First-principles data

compound  space group  case  method  remark  result  lab value
cubic SnInNi2  #225  -  PET-OMat-S (machine-learned potential)  -  volume per atom 16 Å³/atom  -
B20 PtAl  #198  -  DFT-PBE  doubtful  mean density of states in a window of roughly ±0.2 eV centred on E_F 0.159 states/eV per atom  -
tetragonal ordered Mn3Ge0.5Si0.5  #123  -  PET-OMat-S (machine-learned potential)  not the ground state  Hill-averaged shear modulus G_H 74.37 GPa; VRH Young's modulus 190.1 GPa; C11 197.2 GPa; C12 131.6 GPa; C13 116.6 GPa; C33 170.0 GPa  -
orthorhombic Mo3NbS8  #25  (010) in-plane biaxial strain of +1.2%  PBE+D3(BJ)  -  mean density of states in a window of roughly ±0.4 eV centred on E_F 0.236 states/eV per atom; E_strained − E_unstrained 3.808 meV per atom; average in-plane stress (σ_xx + σ_yy)/2 (tensile > 0) 3.088 GPa  -
orthorhombic PtIrGe2  #26  (010) in-plane biaxial strain of -3.6%  MACE-MPA-0 (machine-learned potential)  -  volume per atom 16 Å³/atom  -
tetragonal LaTeCl  #129  -3.6% [110] uniaxial strain  PET-OMat-S (machine-learned potential)  without LO-TO splitting  highest phonon wavenumber at q = 0 (without LO–TO splitting) 259 cm^-1  -
TaNbB2  Cc  -  DFT-PBEsol  -  volume per atom 11 Å³/atom  -
monoclinic NbLiO3  #14  -1.5% [100] uniaxial strain  DFT-HSE06  -  computed direct band gap 4.952 eV  unstrained NbLiO3 (R3c): smallest direct gap = 4.0 eV (single crystal, 298 K, direct transition)
β-BiI  #12  +1% [100] uniaxial strain  r2SCAN+D3(BJ)  -  effective mass of electrons 0.21 m_e  BiI (C2/m): electron mass = 0.15 m_e (2.6e+18 carriers per cm³, in the basal plane, Shubnikov-de Haas cyclotron mass)
monoclinic ZrHfSi3  #9  (001)-plane biaxial strain: -3.6%, cell clamped out of plane  DFT-PBE  -  mean density of states in a window of roughly ±0.2 eV centred on E_F 0.463 states/eV per atom; E_strained − E_unstrained 41.39 meV per atom; average in-plane stress (σ_xx + σ_yy)/2 (tensile > 0) -12.30 GPa  -
orthorhombic SnSi5Ge6  #25  -  GLLB-SC  -  effective mass of electrons 0.27 m_e  -
monoclinic WV2O8  #8  -  DFT-r2SCAN  -  magnetic moment 0.0 μ_B/atom  -
cubic CrNa4F7  #216  -  DFT-r2SCAN  -  magnetic moment 0.2 μ_B/atom  -
maricite MnNaPO4  #62  -  DFT-r2SCAN  not the ground state  a-axis lattice constant 10.50 angstrom; b 6.332 angstrom; length of lattice vector c 4.978 angstrom; density 3.471 g/cm³; avg. NN distance r_NN 1.736 angstrom; distance from phosphorus to the closest atom in its first coordination shell 1.530 angstrom  a = 10.528, b = 6.321, c = 4.985 Å (on the paper's own axes), density = 3.41 g/cm³ (natrophilite, olivine type, measured specific gravity, natural mineral)
wurtzite GaSb  -  -  DFT (LDA)  -  volume per atom 28 Å³/atom  -
B11 AgZr  -  (100) in-plane biaxial strain of -1.5%  DFT-PBEsol  -  lowest optical phonon frequency at Γ (imaginary shown as negative) 128.6 cm^-1  -